Calculated properties

Within PET-OMat-S (machine-learned potential), SnScZn2 in P4/mmm, no. 123 is found to have a bulk modulus of 65 GPa. CN in Pnnm, no. 58 ((010) biaxial strain, ε = -3%) was studied in PET-OMat-S (machine-learned potential) (remark: without LO-TO splitting), where its highest optical phonon frequency at Γ equals 1399 cm⁻¹. In the lab, unstrained CN (Pbca) shows a highest zone-centre phonon of 2340 cm⁻¹ (20 K, Raman spectroscopy). Within EAM (force field), Ta5Pt in C2/m (-0.75% biaxial strain in the (100) plane) (remark: without LO-TO splitting) is found to have a highest optical phonon frequency at Γ of 165 cm⁻¹. Mg5Cd2S7 in R3m, no. 160 was studied in PBEsol, where its calculated bandgap energy equals 2.1 eV. Zr2ScAg in Pmm2, no. 25 (lattice fixed to that of MgScZr2) was studied in LDA, where its D(E) averaged from about 0.2 eV below to about 0.2 eV above EF equals 1.427 states/eV per atom and its mean carrier speed at the Fermi energy equals 2.050 10⁵ m/s. Within SevenNet-l3i5 (machine-learned potential), AuCuCa2N in P4/mmm, no. 123 is found to have an elastic modulus C44 of 26.76 GPa, a Poisson's ratio (Hill) of 0.287, a speed of sound (longitudinal, polycrystalline) of 3.964 km s⁻¹, an isotropic aggregate VS of 2.166 km s⁻¹ and a θD from the mean sound velocity of 270.5 K. Sn4SrSe5 in Immm, no. 71 (-1% axial strain in the [010] direction) was studied in PET-OMAD-S (machine-learned potential) (remark: without LO-TO splitting), where its highest optical phonon frequency at Γ equals 193 cm⁻¹. Within PBEsol, SrAsH in R3m is found to have a CBM effective mass of 0.34 m0. PdGeS4 in P2/m, no. 10 (at 2 gigapascals) was studied in LDA, where its volume per atom equals 18 A^3/atom. Within revTPSS, AuPt2Y2Ca in I4mm, no. 107 is found to have a D(E) averaged from about 0.4 eV below to about 0.4 eV above EF of 0.561 states/eV per atom. CuScOTe in P4/nmm, no. 129 was studied in PET-OMAD-S (machine-learned potential), where its bulk modulus equals 87 GPa. Within AM05, Al6Os3Ti2Hf in Imm2, no. 44 is found to have an E_f of -0.5 eV atom⁻¹. Within PET-MAD-S 1.6 (machine-learned potential), Na6SrF8 in R-3, no. 148 is found to have a G_Hill of 14.57 GPa, a Hill Young's modulus EH of 39.71 GPa, an elastic modulus C11 of 83.82 GPa, an elastic modulus C12 of 44.03 GPa, an elastic modulus C13 of 29.77 GPa and an elastic modulus C33 of 66.06 GPa. Within AM05, Al2Ga2N3P in P3m1, no. 156 (+2.4% strain along the [1-100] axis, no transverse cell relaxation) is found to have a D(E) averaged from about 0.2 eV below to about 0.2 eV above EF of 0.056 states/eV per atom. GaV4C2As in P-6m2, no. 187 was studied in optB88-vdW, where its D(E) averaged from about 0.2 eV below to about 0.2 eV above EF equals 0.589 states/eV per atom. In4CuNi in P4/mmm, no. 123 was studied in PBEsol, where its D(E) averaged from about 0.2 eV below to about 0.2 eV above EF equals 0.352 states/eV per atom. Within r2SCAN, GaZn4Ge in Pmmm, no. 47 is found to have a D(E) averaged from about 0.2 eV below to about 0.2 eV above EF of 0.293 states/eV per atom, an unscreened plasma energy averaged over polarisation directions of 9.730 eV and a directionally averaged resistivity–mean free path product of 7.515 10⁻¹⁶ Ω m². CoB in Pnma (+0.8% biaxial strain in the (001) plane) was studied in r2SCAN (remark: without LO-TO splitting), where its highest optical phonon frequency at Γ equals 716 cm⁻¹. In2SnGeN4 in I-42m, no. 121 was studied in HSE06, where its D(E) averaged from about 0.2 eV below to about 0.2 eV above EF equals 0.057 states/eV per atom. CoSi2 in P4/mmm, no. 123 was studied in PBEsol (remark: without LO-TO splitting), where its highest optical phonon frequency at Γ equals 516 cm⁻¹. Nb4B2SnTe in P-6m2, no. 187 (+2.4% strain along the [11-20] axis, no transverse cell relaxation) was studied in MACE-MPA-0 (machine-learned potential), where its lowest q = 0 optical phonon frequency ν_opt (minus sign if imaginary) equals 73.83 cm⁻¹. 2H-SiC (-3% axial strain in the [0001] direction) was studied in DD-RSH-CAM, where its calculated bandgap energy equals 3.5 eV. Experiment gives unstrained SiC (2H, P63mc) a band gap of 3.3 eV (298 K, indirect, approximate). VTa4C2N3 in P3m1, no. 156 was studied in r2SCAN, where its E_f equals -0.9 eV atom⁻¹. Within MACE-MPA-0 (machine-learned potential), Eu2Pd3 in Immm (remark: without LO-TO splitting) is found to have a highest optical phonon frequency at Γ of 172 cm⁻¹.